Simulation summary

At the AM05 level, Li3AsO4 (space group I-42m, no. 121) (remark: without LO-TO splitting) shows a highest optical phonon frequency at Γ of 737 cm^-1. In the lab, Li3AsO4 (Pnma) shows a highest zone-centre phonon of 888 cm⁻¹ (powder, infrared absorption).

At the DFT-r2SCAN level, WSi (space group P4/nmm, no. 129) (-1% uniaxial strain along [100]) (remark: without LO-TO splitting) shows a highest optical phonon frequency at Γ of 391 cm^-1.

At the DFT-PBEsol level, Ba2Sr2P2O (space group I4/mmm) (-1% biaxial strain in the (001) plane) (remark: without LO-TO splitting) shows a highest optical phonon frequency at Γ of 361 cm^-1.

At the HISS level, wurtzite ZnS (space group P63mc) (+2.25% shear strain between [1-100] and [0001]) (remark: without LO-TO splitting) shows a highest optical phonon frequency at Γ of 348 cm^-1. Measurements on unstrained ZnS (F-43m) find a highest zone-centre phonon of 277.5 cm⁻¹ (16 K, Raman scattering).

At the DFT-r2SCAN level, open-framework Si (Si24) (space group Cmcm) (+0.8% uniaxial strain along [010]) (remark: without LO-TO splitting) shows a highest optical phonon frequency at Γ of 530 cm^-1. In experiments on unstrained Si (diamond cubic, Fd-3m), the highest zone-centre phonon is 520 cm⁻¹ (single crystal, micro-Raman).

According to DFT-PBEsol, Al5P4Sb (space group I-4) (-3% biaxial strain in the (001) plane) (remark: without LO-TO splitting) has a highest optical phonon frequency at Γ of 445 cm^-1.

According to DFT-HSE06, AuRbH2I4 (space group I222, no. 23) (remark: without LO-TO splitting) has a highest optical phonon frequency at Γ of 658 cm^-1.

According to B3LYP+SOC, MgHgTe2 (space group P-4m2) (remark: without LO-TO splitting) has a highest optical phonon frequency at Γ of 239 cm^-1.